Computed values

r2SCAN gives Ti2Ge (space group I4/mcm, #140) (in the unit cell of Hf2Ge) (remark: without LO-TO splitting) a top zone-centre optical mode of 250 1/cm. PET-OMAD-S (machine-learned potential) gives Mg4RhPd (space group P4/mmm, #123) (remark: without LO-TO splitting) a top zone-centre optical mode of 325 1/cm. HSE06 gives ordered FrBa0.5Sr0.5F3 (space group Fm-3m, #225) (+2% biaxial (111) strain at constant perpendicular cell length) (remark: without LO-TO splitting) a top zone-centre optical mode of 390 1/cm. PBEsol gives cubic tin(II) telluride ((111)-plane biaxial strain: +1%) (remark: doubtful: the k-mesh, or the interpolation on it, may be too coarse; without LO-TO splitting) a top zone-centre optical mode of 30 1/cm. As measured, unstrained SnTe (rock salt, Fm-3m) has a zone-centre TO phonon of 3.2 meV (4 K). PBEsol predicts that HgPb3S3Se (space group Pmmm, #47) (remark: without LO-TO splitting) has a top zone-centre optical mode of 200 1/cm. HSE06 predicts that hexagonal FeGe (space group P6/mmm) (-3.6% uniaxial strain along [1-100], other dimensions held) (remark: without LO-TO splitting) has a top zone-centre optical mode of 345 1/cm. Experiment gives unstrained FeGe (cubic B20, P213) a highest zone-centre phonon of 290 cm⁻¹ (single crystal, far-infrared reflectivity). PBEsol gives ordered Ba0.5Sr0.5Mg2 (space group F-43m, #216) (remark: without LO-TO splitting) a top zone-centre optical mode of 232 1/cm. r2SCAN gives LuCoH6 (space group R-3m, #166) ((0001)-plane biaxial strain: +0.75%) (remark: without LO-TO splitting) a top zone-centre optical mode of 2074 1/cm.